InS [I4/mcm], +1.5% uniaxial strain along [001] / PBE / a-axis length: 7.913 Å / lattice parameter c: 6.772 Å / D_calc: 4.601 g/cm^3 / mean NN distance: 2.736 Å / minimum distance from S to its nearest neighbors: 2.519 Å / largest S–ligand distance in the first coordination shell: 2.519 Å [observed: unstrained InS (orthorhombic, Pnnm): density 5.2 g/cm³ (298 K)]
orthorhombic ZnGeN2 [Pna21], (001)-plane biaxial strain: +1% / PBE / a-axis length: 5.566 Å / cell parameter along the b axis: 6.561 Å / lattice parameter c: 5.225 Å / D_calc: 5.780 g/cm^3 / mean NN distance: 1.930 Å / minimum distance from Zn to its nearest neighbors: 2.064 Å [observed: ZnGeN2 (Pna21): a = 5.467, b = 6.446, c = 5.191 Å (powder XRD, on the paper's own axes)]
EuZnAlP2 [P21/m] / PBE / a-axis length: 6.594 Å / cell parameter along the b axis: 4.180 Å / lattice parameter c: 7.202 Å / D_calc: 5.124 g/cm^3 / mean NN distance: 2.528 Å / conventional unit-cell parameter β: 90.03 degrees
Na2HfMoO6 [R3], +0.5% uniaxial strain along [1-100] / PBEsol / a-axis length: 5.522 Å / lattice parameter c: 13.60 Å / D_calc: 5.793 g/cm^3 / mean NN distance: 2.020 Å / minimum distance from Na to its nearest neighbors: 2.397 Å / largest Na–ligand distance in the first coordination shell: 2.416 Å
Mo2S3Te [P3m1] / PBE+D3(BJ) / a-axis length: 3.229 Å / lattice parameter c: 12.44 Å / D_calc: 6.144 g/cm^3 / mean NN distance: 2.458 Å
Pb2ZnTe3 [I4/mmm], at p = 0.5 GPa / r2SCAN / a-axis length: 4.518 Å / lattice parameter c: 18.40 Å / D_calc: 7.628 g/cm^3 / mean NN distance: 2.883 Å / minimum distance from Te to its nearest neighbors: 2.723 Å / largest Te–ligand distance in the first coordination shell: 3.195 Å
ZrNbMo2N4 [P2/m], (001)-plane biaxial strain: -0.75% / PBEsol / a-axis length: 4.986 Å / cell parameter along the b axis: 2.876 Å / lattice parameter c: 5.787 Å / D_calc: 8.644 g/cm^3 / mean NN distance: 2.175 Å / minimum distance from N to its nearest neighbors: 2.144 Å
CePtSi2 [Cmcm], +0.5% biaxial strain in the (100) plane / PBE / a-axis length: 4.252 Å / cell parameter along the b axis: 16.81 Å / lattice parameter c: 4.267 Å / D_calc: 8.523 g/cm^3 / mean NN distance: 2.607 Å / minimum distance from Si to its nearest neighbors: 2.422 Å [observed: CePtSi2 (Cmcm): a = 4.288, b = 16.718, c = 4.238 Å (diffraction, on the paper's own axes)]